Calculated properties

Task: estimate the PBE+D2 result for selenium (C2/m) (remark: doubtful).
Answer: density of states N(E) averaged over approximately E_F ± 0.2 eV 0.186 states/eV per atom

Task: estimate the PBE+D3(BJ) result for Al4Te2SeS (P3m1) (+0.8% equibiaxial strain in (0001)) (remark: doubtful).
Answer: one-third of the trace of the high-frequency dielectric tensor 7.686

Q: What does PBE+U give for Ca3ScNiO6 (calcium scandium nickel oxide) (R-3c)?
A: The magnetic moment per atom is 0.09 μB per atom.

Task: estimate the GGA-PBEsol result for RuCoSi2 (P21).
Answer: atomic volume 11.9 Å^3/atom

Q: What does r²SCAN give for MnRuP2 (manganese ruthenium phosphide) (P21/m) (-4.5% equibiaxial strain in (100))?
A: The theoretical band gap is 0.00 eV.

Task: estimate the GGA-PBE result for PtCo3Si4 (platinum cobalt silicide) (Amm2).
Answer: magnetic moment per atom 0.17 μB per atom

Task: estimate the GGA-PBE result for Zr2VN (P63/mmc) (on the lattice of Zr2AlN).
Answer: magnetic moment per atom 0.38 μB per atom

Q: What does PET-OMat-S (machine-learned potential) give for Hg3SeTe2 (Imm2)?
A: The heat of formation is -0.17 eV/atom.

Task: estimate the Tersoff (force field) result for ordered Ge0.75Si0.25 (Pmn21) (ε_[001] = +1.5%, uniaxial).
Answer: atomic volume 22.1 Å^3/atom

Q: What does GFN1-xTB (tight binding) give for brookite TiO2 (Pbca)?
A: The direction-averaged hole mass m_h (harmonic mean) is 2.801 m₀.
When TiO2 (anatase, I41/amd) is measured, the hole mass is 0.8 m_e (298 K).

Task: estimate the GGA-PBEsol result for Heusler MnCo2Si (Fm-3m).
Answer: Debye temperature from elastic constants 592.2 K
In the lab, MnCo2Si (Fm-3m) shows a Debye temperature of 520 K (calorimetric, low-temperature specific heat).

Task: estimate the MACE-MPA-0 (machine-learned potential) result for Ba3P (barium phosphide) (P63/mcm) (remark: without LO-TO splitting).
Answer: top zone-centre optical mode 234 cm⁻¹

Q: What does rev-vdW-DF2 give for a 2D sheet of CaH4ZnO4 (+0.5% in-plane biaxial strain)?
A: The CBM depth below vacuum is 1.04 eV.

Q: What does rev-vdW-DF2 give for Ge4Se3Te (Pm) (-3% biaxial strain in the (001) plane)?
A: The E_strain is 14.81 meV atom⁻¹ and the mean in-plane stress (negative in compression) is -3.346 GPa.

Q: What does PBE+D3(BJ) give for CuSn2ZnO4 (P4mm) (at 2 GPa)?
A: The density of states N(E) averaged over approximately E_F ± 0.2 eV is 0.225 states/eV per atom.

Task: estimate the GGA-PBE result for HfSiC2 (P3m1).
Answer: m_e* 0.57 m₀

Task: estimate the GGA-PBE result for ordered Sn0.5Si0.5O2 (I41md) (ε_[001] = +1%, uniaxial).
Answer: theoretical minimum vertical band gap 1.998 eV

Task: estimate the GGA-PBEsol result for ZnV2O6 (C2) (at 5 GPa).
Answer: unit-cell edge length a 9.128 Å, lattice constant b 3.476 Å, lattice parameter c 6.420 Å, ρ 4.680 g/cm3, nearest-neighbor distance averaged over all atoms 1.738 Å and minimum first-shell coordination distance d_min of Zn 1.935 Å
In experiments on ZnV2O6 (C2) at ambient pressure, the density is 4.38 g/cm³ (single crystal, X-ray density).

Q: What does HSE06 give for ordered HgS0.5Se0.5 (P-4m2) (ε_[001] = +0.5%, uniaxial)?
A: The theoretical band gap is 0.00 eV.

Q: What does Stillinger-Weber (force field) give for Hg3S2Te (P3m1)?
A: The atomic volume is 27.6 Å^3/atom.

Task: estimate the HSE06@PBE result for GeSi2O6 (C222) (+1% equibiaxial strain in (001)).
Answer: theoretical band gap 6.70 eV

Task: estimate the PET-OMAD-S (machine-learned potential) result for In4SbBi3 (Pmma) (Pmma-type order, 25% pairs of dissimilar atoms).
Answer: atomic volume 28.7 Å^3/atom

Task: estimate the GGA-PBE result for RuNbN2 (P4/mmm) (at 12 GPa).
Answer: ΔV/V -3.555 %

Q: What does GGA-PBEsol give for Sc3Ga2N5 (R-3m)?
A: The ρ is 5.457 g/cm3, the nearest-neighbor distance averaged over all atoms is 2.177 Å, the unit-cell edge length a is 3.120 Å, the lattice parameter c is 37.28 Å and the average nearest-neighbor distance at the 6-coordinate Ga site is 2.155 Å.

Task: estimate the TPSS result for ordered Ta0.4Nb0.6P (C2/m).
Answer: density of states N(E) averaged over approximately E_F ± 0.2 eV 0.642 states/eV per atom

Task: estimate the SevenNet-0 (machine-learned potential) result for LiGaHf2O6 (lithium gallium hafnium oxide) (P4/mmm) (remark: without LO-TO splitting).
Answer: top zone-centre optical mode 758 cm⁻¹

Q: What does GGA-PBEsol give for CsRbZrF6 (cesium rubidium zirconium fluoride) (P-3m1) (ε_[1-100] = -1.5%, uniaxial) (remark: doubtful: the result may have an error that comes from the set-up or the analysis)?
A: The m_e* is 4.56 m₀.

Task: estimate the GGA-PBE result for ordered Hf0.5Zr0.5O2 (P21) (-0.8% equibiaxial strain in (100)).
Answer: longest center-to-vertex distance in the Hf coordination polyhedron 2.249 Å and strain perpendicular to the (100) plane 0.596 %

Q: What does PBE+D3(BJ) give for SnPtSSe3 (P3m1)?
A: The heat of formation is -0.40 eV/atom.

Q: What does GFN1-xTB (tight binding) give for WMo2S6 (tungsten molybdenum sulfide) (P3m1) (ε_[11-20] = -2%, uniaxial) (remark: doubtful: it relaxed to a cell whose proportions differ from the given one's by over 8%)?
A: The theoretical minimum vertical band gap is 1.154 eV.

Q: What does CHGNet 0.3.0 (machine-learned potential) give for ZrTi2N3 (zirconium titanium nitride) (C2/m) (+2.4% equibiaxial strain in (010))?
A: The E_strain is 10.07 meV atom⁻¹ and the mean in-plane stress (negative in compression) is 6.332 GPa.

Task: estimate the GGA-PBEsol result for intermetallic LuPt5 (P6/mmm).
Answer: heat of formation -0.59 eV/atom